Computed values

At the MACE-MPA-0+D3(BJ) (machine-learned potential) level, MoSe2Te2W (P3m1, #156) shows a V/N of 22 Å³/atom.

According to DFT (PBEsol), 4H-SeZn has a V/N of 22 Å³/atom. When SeZn (F-43m) is measured, the volume is 22.55 Å³/atom (diffraction).

According to MACE-MPA-0 (machine-learned potential), 2H-CuInO2 has a V/N of 14 Å³/atom. In the lab, CuInO2 (R-3m) shows a volume of 13.60 Å³/atom (diffraction).

At the RPBE level, beta-La shows a V/N of 39 Å³/atom. Measurements on it find a volume of 37.03 Å³/atom (diffraction).